First-principles data

According to HSE06 hybrid DFT, a two-dimensional crystal of MoZrTaS$_{6}$ (molybdenum zirconium tantalum sulfide) has a magnetic moment per atom of 0.33 μB per atom. According to r²SCAN+rVV10, B2 CoFe has a magnetic moment per atom of 2.39 μB per atom. As measured, it has a saturation moment per atom of 2.5 μB (ordered CsCl type, 298 K, atomically ordered, approximate value). At the DFT (PBE) level, Y$_{3}$Fe$_{3}$Co$_{10}$C$_{2}$ (yttrium iron cobalt carbide) (P6/mmm, #191) shows a magnetic moment per atom of 0.84 μB per atom. At the r2SCAN meta-GGA level, CsRb$_{2}$Ni$_{2}$F$_{7}$ (cesium rubidium nickel fluoride) (I4/mmm, #139) shows a magnetic moment per atom of 0.00 μB per atom. At the PBE+U level, VPO$_{4}$F (C2/c, #15) shows a magnetic moment per atom of 0.14 μB per atom. At the r2SCAN meta-GGA level, η-Fe$_{5}$Si$_{3}$ shows a magnetic moment per atom of 1.17 μB per atom. As measured, Fe5Si3 (P63/mcm) has a saturation moment per atom of 0.606 μB (D8_8 (Mn5Si3 type), 0 K). According to PBE+U, Au₄MnWO₆ (P1̄) has a magnetic moment per atom of 0.22 μB per atom. At the WC level, the Mn-Fe compound MnFe (Pm-3m, #221) (+1.5% uniaxial strain parallel to [111]) shows a magnetic moment per atom of 1.51 μB per atom. At the LDA+U level, MnCoF4 (Cmmm) (+0.8% uniaxial strain along [100]) shows a magnetic moment per atom of 0.33 μB per atom. At the r2SCAN meta-GGA level, double perovskite Ba₂CoMoO₆ ((001) in-plane biaxial strain of +2%) shows a magnetic moment per atom of 0.30 μB per atom. At the r2SCAN meta-GGA level, Nb$_{3}$MoO$_{8}$ (niobium molybdenum oxide) (Cmmm, #65) ((100) biaxial strain, ε = -2%) shows a magnetic moment per atom of 0.22 μB per atom. At the r2SCAN meta-GGA level, CrNbF6 (I4/mmm) (+3% biaxial strain in the (001) plane) shows a magnetic moment per atom of 0.38 μB per atom. At the DFT-LDA level, the Co-Ni-Cu compound CoNiCu$_{4}$ (R-3m, #166) shows a magnetic moment per atom of 0.22 μB per atom. At the DFT (PBEsol) level, hexagonal gadolinium trichloride (+2% strain along [0001], no Poisson relaxation) shows a magnetic moment per atom of 1.75 μB per atom. Experimentally, unstrained GdCl3 (P63/m) has a saturation moment per atom of 1.75 μB. According to optB88-vdW, PbCrO$_{3}$ (lead chromium oxide) (Pm-3m, #221) (remark: not the ground state) has a magnetic moment per atom of 0.40 μB per atom. At the PBE+U level, calcite-type cobaltous carbonate (-1.5% uniaxial strain parallel to [0001]) shows a magnetic moment per atom of 0.00 μB per atom. At the rev-vdW-DF2 level, WVS₄ (No. 187) (lattice fixed to that of WMoS₄) shows a magnetic moment per atom of 0.13 μB per atom. At the DFT-LDA level, ZrTi$_{2}$TaVN$_{5}$ (Imm2, #44) (-1.5% uniaxial strain parallel to [001]) shows a magnetic moment per atom of 0.00 μB per atom. At the r2SCAN meta-GGA level, LaCrGe$_{3}$ (lanthanum chromium germanide) (P6$_{3}$/mmc, #194) (+1.5% uniaxial strain parallel to [11-20]) shows a magnetic moment per atom of 0.37 μB per atom. In the lab, unstrained LaCrGe3 (hexagonal, P63/mmc) shows a saturation moment per atom of 0.24 μB (magnetization). According to DFT-LDA, the Fe-Ni compound Fe$_{4}$Ni (Fmmm, #69) ((001) biaxial strain, ε = -1%) has a magnetic moment per atom of 2.03 μB per atom. When unstrained Fe0.8Ni0.2 (alloy) is measured, the saturation moment per atom is 2.22 μB. At the DFT (PBE) level, TiCo2Al2 (I4/mmm) (+2% biaxial strain in the (001) plane, other dimensions held) shows a magnetic moment per atom of 0.53 μB per atom. According to DFT (PBEsol), Sr$_{2}$HfMnO$_{6}$ (strontium hafnium manganese oxide) (P4/mmm, #123) ((001) biaxial strain, ε = -2.4%) (remark: not the ground state) has a magnetic moment per atom of 0.30 μB per atom. At the AM05 level, BaSrLaRuO6 (R3) (-3% biaxial strain in the (0001) plane) shows a magnetic moment per atom of 0.30 μB per atom. According to PBE+U, TiVO4 (Cmmm) (-0.8% biaxial strain in the (100) plane) has a magnetic moment per atom of 0.17 μB per atom. At the PBEsol0 level, cobalt(II) tantalate (P4$_{2}$/mnm, #136) (moments aligned ferromagnetically) shows a magnetic moment per atom of 0.33 μB per atom. According to DFT (PBEsol), Sc$_{2}$InAl$_{3}$Cu$_{3}$O$_{12}$ (Cm, #8) has a magnetic moment per atom of 0.13 μB per atom. At the PBE+U level, Na2AgCrO3 (P-1) shows a magnetic moment per atom of 0.43 μB per atom. At the LAK level, the Hf-Mn-Sn compound HfMn$_{6}$Sn$_{6}$ (P6/mmm, #191) ((0001) biaxial strain, ε = +1.5%) shows a magnetic moment per atom of 1.53 μB per atom. According to DFT (PBE), the Mn-Fe-Co compound MnFeCo$_{2}$ (P2/m, #10) (+1% uniaxial strain parallel to [100]) has a magnetic moment per atom of 2.17 μB per atom. At the DFT (PBE) level, BaFe$_{2}$As$_{4}$ (barium iron arsenide) (Fddd, #70) shows a magnetic moment per atom of 0.00 μB per atom. At the DFT (PBE) level, Ni4MnCu3 (I4/mmm) shows a magnetic moment per atom of 0.59 μB per atom. According to vdW-DF-C09, Bh CoPt (P-6m2) (at 4 GPa) has a magnetic moment per atom of 1.09 μB per atom. Measurements on CoPt (CuAu type, P4/mmm) at ambient pressure find a saturation moment per atom of 1 μB (0 K, ordered state).